When TiWNiCu intermetallic (P4mm) is calculated with PET-OMat-S (machine-learned potential), the lowest optical phonon at the zone centre (negative if imaginary) is 144.4 cm⁻¹.
We ran SevenNet-l3i5 (machine-learned potential) on NiAs-type platinum monobismuthide and found that its volume is 24 Å³/atom. In experiments on it, the volume is 22.13 Å³/atom (diffraction).
We ran r²SCAN on lithium bismuthate (LiBiO3) (R-3c) (pressurized to 7.5 GPa) and found that its mean electron mass is 0.56 m_e.
We ran PBE on MoVB2 (I41md) and found that its density of states within about 0.2 eV of the Fermi level is 0.440 states/eV per atom.